Computed values

When the (100) surface of HfSiSe (space group P4/nmm) (7.1 Å film) is calculated with GGA-PBEsol, the CBM depth below vacuum is 4.75 eV.
When Vac_{N}[0] in CHf₄NS₂ (space group #164) (32-atom supercell, elemental reference states) is calculated with GGA-PBE, the formation energy E_f is 2.97 eV.
When N₆Ti₅Zr (space group #12) is calculated with vdW-DF-C09, the average DOS within approximately ±0.4 eV of the Fermi level is 0.392 states/eV per atom.
We ran GGA-PBEsol on a neutral Sb interstitial in Ga3PAsSb (space group Imm2) (30-atom cell) and found that its greatest distance moved by any host atom is 1.371 Å.
We ran GGA-PBEsol on the (010) surface of Cd3SSeTe (space group Imm2) (11.1 Å film) and found that its CBM depth below vacuum is 4.45 eV.
When the (11-20) surface plane of GaIn₂SeTe₂ (space group #156) (thickness t = 6.3 Å) is calculated with revPBE, the average DOS within approximately ±0.2 eV of the Fermi level is 0.168 states/eV per atom.
We ran GGA-PBEsol on the (11-20) surface plane of AlAs₂CuLi₂ (space group #160) (thickness t = 6.2 Å) and found that its calculated Eg is 0.00 eV.
We ran GGA-PBEsol on HgMgS₃Zn (space group #156) and found that its volume is 22.3 Å^3/atom.
We ran GGA-PBEsol on a neutral In vacancy (site 1 of 2) in ZnIn2Se4 (space group I-4) (35-atom cell) and found that its total spin magnetic moment of the cell is 1 Bohr magnetons and its largest atomic spin magnetic moment is 0.184 Bohr magnetons.
When a nanosheet of CdCl₆Ti is calculated with HSE06, the ionization energy is 8.74 eV.
We ran r²SCAN on Pd_{Ag} in Ag (space group #225) (6.25% Pd doping) and found that its average DOS within approximately ±0.4 eV of the Fermi level is 0.268 states/eV per atom.
When Al_{Si} in Co₂Si (space group #62) (1/8 substitution) is calculated with GGA-PBE, the unit-cell parameter a is 4.878 Å, the unit cell dimension b is 3.734 Å, the c-axis length is 7.054 Å, the doped-site bond distance d_avg, averaged over the 10 nearest neighbours is 2.453 Å and the relative change in volume per atom is 0.850 %.
When AlGaIn₃N₈Y₃ (space group #8) is calculated with r²SCAN (remark: doubtful: the cell and its end members may not have kept one structure), the mixing enthalpy with respect to Cm Y₃In₃Al₂N₈ and Cm Y₃In₃Ga₂N₈ is -0.916 meV atom⁻¹.
When the (100) surface plane of OSTh (space group #129) (thickness t = 9.8 Å) is calculated with HSE06, the calculated Eg is 2.92 eV. In experiments on OSTh (P4/nmm), the optical gap is 2.22 eV (at an unstated temperature, by optical absorption, on a single crystal).
When Al_{Pb} (site 3 of 3) in Pb₅Se₆Sn (space group #10) (1/10 substitution) is calculated with LDA, the energy of substitution is 0.21 eV.
We ran GGA-PBE on the (100) surface plane of low cristobalite (O₂Si) (thickness t = 7.6 Å) and found that its avg. NN distance rNN is 1.628 Å, its film thickness (nucleus to nucleus) is 4.600 Å and its shortest interatomic distance d_min is 1.622 Å.